Calculated properties

| formula | space group | system | method | remark | result | experiment |
|---|---|---|---|---|---|---|
| monoclinic yttrium gallium indium nitride (Y3Ga3In2N8) | #10 | - | PBEsol | - | volume per atom 12.5 A^3/atom | - |
| tetragonal beryllium zinc telluride (BeZn3Te4) | #121 | - | PBEsol | - | compression modulus 53 GPa | - |
| rhombohedral Ag3TaSSe3 | #160 | - | HSE06 | - | m_e* 0.54 m_0 | - |
| Mn2AlB2 MAB phase | #65 | -1% axial strain in the [001] direction | HISS | doubtful: the run may have ended in a false, metastable or unconverged electronic or spin state | volume per atom 8.8 A^3/atom | unstrained Mn2AlB2 (Cmmm): volume = 9.35 Å³/atom (diffraction) |